Crystal & Space group & System & Method & Remark & Result & experiment \\
\hline
TlVF6 & R-3m & - & LDA & - & C13 14.13 GPa; C33 72.20 GPa; C44 3.63 GPa; νH 0.356; longitudinal sound velocity vl (polycrystalline) 3.074 km s⁻¹; transverse acoustic velocity vT in polycrystalline form 1.452 km s⁻¹ & - \\
tetragonal RbLiSe & P4/nmm, tetragonal & - & LDA & - & calculated E_gap 2.40 eV & - \\
CuInSn & F-43m & - & r²SCAN & - & mean atomic volume 21.3 Å3/atom & - \\
rhombohedral RuZr & R-3m, rhombohedral & - & PBEsol & - & bulk modulus K 200 GPa & - \\
tetragonal NaSr₂AsO & P4/mmm, tetragonal & - & WC & - & lowest Γ-point phonon frequency excluding acoustic modes (imaginary reported as negative) 62.81 cm-1 & - \\
trigonal BaRhAsO₆ & P312, trigonal & - & r2SCAN+rVV10 & - & formation energy from the elements -1.66 eV atom⁻¹ & - \\
tetragonal SrAg₂P & I-4m2, tetragonal & - & SCAN+rVV10 & - & calculated E_gap 0.00 eV & - \\
tetragonal BaMgAl & I4/mmm, tetragonal & -1% axial strain in the [110] direction & HSE06 & without LO-TO splitting & highest-frequency Γ mode without LO–TO splitting 288 cm-1 & - \\
orthorhombic HfTiNiSi₃ & Amm2, orthorhombic & - & HSE06 & - & mean atomic volume 14.9 Å3/atom & - \\
monoclinic K₃Sc₃TeSe₅ & Cm, monoclinic & - & r2SCAN+D3(BJ)-ATM & - & harmonic mean of the directional hole effective masses 0.408 m₀ & - \\
orthorhombic ordered In₀.₅Ga₀.₅BAs₂ & Amm2, orthorhombic & - & r²SCAN & - & mean atomic volume 19.2 Å3/atom & - \\
orthorhombic Li₂MgCl₄ & Cmmm, orthorhombic & - & SCAN+rVV10 & - & harmonic mean of the directional hole effective masses 1.321 m₀ & - \\
InAl3N3As & P3m1 & - & r²SCAN & - & mean atomic volume 14.3 Å3/atom & - \\
rhombohedral LiSc₂NbO₆ & R3, rhombohedral & - & PBEsol & - & Hill shear modulus 62.28 GPa; aggregate Young's modulus Y (VRH) 157.5 GPa; C11 236.6 GPa; C12 104.9 GPa; C13 49.60 GPa & - \\
cubic AgRhCuSi & F-43m, cubic & - & HSE06 & - & formation energy from the elements -0.15 eV atom⁻¹ & - \\
NiAs-type beryllium sulfide & - & - & HSE06+D3(BJ) & - & calculated direct band gap 4.487 eV & - \\
tetragonal ordered Sc₀.₂₅In₀.₅Al₀.₂₅N & I-4, tetragonal & - & r²SCAN & - & mean atomic volume 13.9 Å3/atom & - \\
orthorhombic PdAgO₂ & Pmmm, orthorhombic & (001)-plane biaxial strain: +2%, cell clamped out of plane & MACE-MPA-0 (machine-learned potential) & - & lowest Γ-point phonon frequency excluding acoustic modes (imaginary reported as negative) 98.39 cm-1 & - \\
monoclinic Sc₆BiAs₂Se₃ & C2/m, monoclinic & - & r²SCAN & - & average nearest-neighbor distance at the 6-coordinate Bi site 2.888 angstrom & - \\
rhombohedral Mo₂Cr₃Fe & R-3m, rhombohedral & at 4 GPa & HSE06 & - & average DOS within approximately ±0.2 eV of the Fermi level 0.696 states/eV per atom & - \\
trigonal ordered Cd₀.₂₅Zn₀.₇₅S₀.₇₅Te₀.₂₅ & P3m1, trigonal & - & HISS+SOC & - & calculated E_gap 0.30 eV & - \\
pyrite-type platinum diphosphide & Pa-3, cubic & - & HLE17 & - & calculated direct band gap 1.262 eV & - \\
beta-NaFeO2-type magnesium silicon nitride & - & - & HSE06 & - & calculated E_gap 5.55 eV & band gap = 5.6 eV (wurtzite-type superstructure, orthorhombic, powder, X-ray absorption and emission spectroscopy) \\
Ca2YGa3 & P4/mmm & - & PET-MAD-S 1.6 (machine-learned potential) & - & formation energy from the elements -0.54 eV atom⁻¹ & - \\